Computed values

crystal & symmetry & theory & result & experimental value \\
\hline
orthorhombic Sb6O7(SO4)2 & Ccc2 & r2SCAN meta-GGA & electronic permittivity 4.00; ionic permittivity 19.8; refractive index 2.00; birefringence 0.091; reflectance below the gap 0.111; electronic polarisability 40.7 Å³ per formula unit & - \\
alpha-tin(II) sulfide & - & r2SCAN and r2SCAN+rVV10 & electronic permittivity 12.5; ionic permittivity 15.2; refractive index 3.53; birefringence 0.279; reflectance below the gap 0.312; electronic polarisability 9.29 Å³ per formula unit & electronic permittivity 19 (single crystal, along b, 300 K, oscillator fit to polarised far-infrared reflectivity); SnS (Pnma): refractive index 3.6 (single crystal, doped, infrared reflectivity) \\
LaTiSbO6 & P312 & r2SCAN meta-GGA & electronic permittivity 4.24; ionic permittivity 17.3; refractive index 2.06; birefringence 0.164; reflectance below the gap 0.120; electronic polarisability 15.2 Å³ per formula unit & - \\
rhombohedral Sr3GaRhO6 & R-3c & HSE06 hybrid DFT & electronic permittivity 4.14; refractive index 2.04; birefringence 0.184; reflectance below the gap 0.116; electronic polarisability 17.8 Å³ per formula unit & - \\
YAu2(SO4)4 & C2/m & HSE06 hybrid DFT & electronic permittivity 3.04; refractive index 1.74; birefringence 0.299; reflectance below the gap 0.073; electronic polarisability 30.8 Å³ per formula unit & - \\
cubic FeZrTe & F-43m & HSE06 hybrid DFT & electronic permittivity 16.8; refractive index 4.10; birefringence 0.000; reflectance below the gap 0.370; electronic polarisability 11.1 Å³ per formula unit & - \\
cubic La3Au3Bi4 & I-43d & r2SCAN and r2SCAN+rVV10 & electronic permittivity 28.4; ionic permittivity 5.37; refractive index 5.33; birefringence 0.000; reflectance below the gap 0.468; electronic polarisability 59.4 Å³ per formula unit & - \\
orthorhombic lanthanum aluminum oxide & Cmcm & r2SCAN meta-GGA & electronic permittivity 3.35; ionic permittivity 10.2; refractive index 1.83; birefringence 0.014; reflectance below the gap 0.086; electronic polarisability 7.76 Å³ per formula unit & LaAlO3 (R-3c): refractive index 2 (at 1240 nm, spectroscopic ellipsometry); LaAlO3 (perovskite, R-3c): electronic permittivity 4.51 (single crystal, FTIR reflectivity with factorized TO-LO fit) \\